Calculated properties

1. C8H19AlCl2N2 (space group #4): HSE06+D3 lattice constant a 7.103 Å, lattice constant b 9.091 Å, lattice constant c 9.935 Å, density 1.316 g/cm³, mean distance to the nearest neighbour 1.215 Å, β of the conventional cell 108.4 ° [experiment: a = 7.146, b = 9.191, c = 10.048 Å (single crystal, 100 K, single-crystal X-ray diffraction, on the paper's own axes)]
2. Fe3Co6Ni2Pd4 (space group Cm), Cm order with 67% unlike pairs: PBEsol lattice constant a 4.449 Å, lattice constant b 7.697 Å, lattice constant c 10.53 Å, density 9.915 g/cm³, mean distance to the nearest neighbour 2.481 Å, β of the conventional cell 98.55 °
3. intermetallic ThBi (space group #166): PBEsol lattice constant a 3.636 Å, lattice constant c 15.70 Å, density 12.23 g/cm³, mean distance to the nearest neighbour 3.354 Å
4. MgCd3STe3 (space group #156): HSE06 lattice constant a 4.489 Å, lattice constant c 14.70 Å, density 5.025 g/cm³, mean distance to the nearest neighbour 2.715 Å
5. W4S3Se5 (space group #6): r²SCAN+D3(BJ) lattice constant a 5.626 Å, lattice constant b 3.249 Å, lattice constant c 12.83 Å, density 8.684 g/cm³, mean distance to the nearest neighbour 2.458 Å, β of the conventional cell 90.02 °
6. manganese boride MnB4 (space group #71), uud spin arrangement: PBEsol lattice constant a 2.931 Å, lattice constant b 4.586 Å, lattice constant c 5.347 Å, density 4.536 g/cm³, mean distance to the nearest neighbour 1.772 Å [experiment: MnB4 (monoclinic): density = 4.45 g/cm³ (theoretical density from lattice)]
7. intermetallic Gd2NiZn3 (space group #25): PBEsol lattice constant a 3.471 Å, lattice constant b 4.343 Å, lattice constant c 7.511 Å, density 8.350 g/cm³, mean distance to the nearest neighbour 2.636 Å, shortest distance from Ni to its first shell of neighbours 2.494 Å
8. intermetallic V6WFe (space group #38), (001) plane strained biaxially by +1%: r2SCAN lattice constant a 4.260 Å, lattice constant b 6.029 Å, lattice constant c 8.220 Å, density 8.579 g/cm³, mean distance to the nearest neighbour 2.528 Å, shortest distance from V to its first shell of neighbours 2.516 Å
9. hafnium nitride Hf2N (space group #141): r2SCAN lattice constant a 4.445 Å, lattice constant c 9.369 Å, density 13.31 g/cm³, mean distance to the nearest neighbour 2.210 Å, shortest distance from Hf to its first shell of neighbours 2.210 Å, longest distance from Hf to its first shell of neighbours 2.227 Å
10. yttrium cobalt copper sulfide Y4CoCuS2 (space group #38): r2SCAN lattice constant a 3.957 Å, lattice constant b 3.850 Å, lattice constant c 22.13 Å, density 5.341 g/cm³, mean distance to the nearest neighbour 2.687 Å, shortest distance from Cu to its first shell of neighbours 2.476 Å
11. Mg3HgTeSe3 (space group #160): HSE06 lattice constant a 8.669 Å, lattice constant c 10.58 Å, density 4.617 g/cm³, mean distance to the nearest neighbour 2.624 Å
12. Zr5Fe (space group C2/m): PBEsol lattice constant a 10.69 Å, lattice constant b 3.254 Å, lattice constant c 7.310 Å, density 7.078 g/cm³, mean distance to the nearest neighbour 2.765 Å, β of the conventional cell 109.2 °
13. lanthanum copper oxide La2Cu2O5 (space group #55), (100) plane strained biaxially by -1.6%: r2SCAN lattice constant a 5.550 Å, lattice constant b 10.34 Å, lattice constant c 3.832 Å, density 7.325 g/cm³, mean distance to the nearest neighbour 2.038 Å, shortest distance from Cu to its first shell of neighbours 1.909 Å [experiment: La2Cu2O5 (Pbam): a = 5.549, b = 10.477, c = 3.88 Å (diffraction, on the paper's own axes)]
14. Sn5STe4 (space group #160): PBEsol lattice constant a 4.376 Å, lattice constant c 53.18 Å, density 6.416 g/cm³, mean distance to the nearest neighbour 3.056 Å, shortest distance from Sn to its first shell of neighbours 2.899 Å, longest distance from Sn to its first shell of neighbours 3.149 Å
15. Ga3Al3N5As (space group Pmm2): r2SCAN lattice constant a 3.274 Å, lattice constant b 3.283 Å, lattice constant c 13.89 Å, density 4.841 g/cm³, mean distance to the nearest neighbour 1.971 Å
16. Sc5GeS4 (space group I4/m): r2SCAN lattice constant a 8.357 Å, lattice constant c 5.285 Å, density 3.830 g/cm³, mean distance to the nearest neighbour 2.631 Å
17. BaGe3Te4 (space group #6): r2SCAN lattice constant a 4.686 Å, lattice constant b 4.317 Å, lattice constant c 12.95 Å, density 5.515 g/cm³, mean distance to the nearest neighbour 2.821 Å, β of the conventional cell 96.01 °
18. C6H11Cl3O2 (space group #14), external pressure of 2 GPa: HSE06+D3 lattice constant a 12.14 Å, lattice constant b 4.789 Å, lattice constant c 15.73 Å, density 1.837 g/cm³, mean distance to the nearest neighbour 1.165 Å, shortest distance from O to its first shell of neighbours 0.981 Å
19. cerium arsenide CeAs5 (space group #11): PBEsol lattice constant a 4.699 Å, lattice constant b 10.15 Å, lattice constant c 5.806 Å, density 6.611 g/cm³, mean distance to the nearest neighbour 2.545 Å, β of the conventional cell 111.0 °
20. C4H10O (space group #1): rVV10 lattice constant a 4.989 Å, density 1.106 g/cm³, mean distance to the nearest neighbour 1.087 Å, shortest distance from C to its first shell of neighbours 1.098 Å, longest distance from C to its first shell of neighbours 1.106 Å [experiment: a = 5.101, b = 5.531, c = 9.032 Å (110 K, powder X-ray diffraction, on the paper's own axes)]
21. intermetallic MnAu2Ag6 (space group #2), +1% uniaxial strain parallel to [100]: PBEsol lattice constant a 4.037 Å, lattice constant b 6.313 Å, lattice constant c 6.474 Å, density 12.26 g/cm³, mean distance to the nearest neighbour 2.813 Å, shortest distance from Au to its first shell of neighbours 2.792 Å
22. intermetallic Fe3Co2Ni7 (space group #5), (001) plane strained biaxially by +1%: PBEsol lattice constant a 8.592 Å, lattice constant b 4.995 Å, lattice constant c 6.003 Å, density 8.976 g/cm³, mean distance to the nearest neighbour 2.451 Å, shortest distance from Ni to its first shell of neighbours 2.453 Å
23. titanium niobium nitride TiNb4N5 (space group #12): r2SCAN lattice constant a 10.35 Å, lattice constant b 3.044 Å, lattice constant c 7.668 Å, density 7.717 g/cm³, mean distance to the nearest neighbour 2.152 Å, β of the conventional cell 119.3 °
24. hafnium zirconium palladium sulfide HfZrPdS6 (space group #1), (010) plane strained biaxially by +1%: HSE06+D3 lattice constant a 3.460 Å, lattice constant b 5.938 Å, lattice constant c 9.986 Å, density 4.968 g/cm³, mean distance to the nearest neighbour 2.320 Å, shortest distance from Pd to its first shell of neighbours 2.324 Å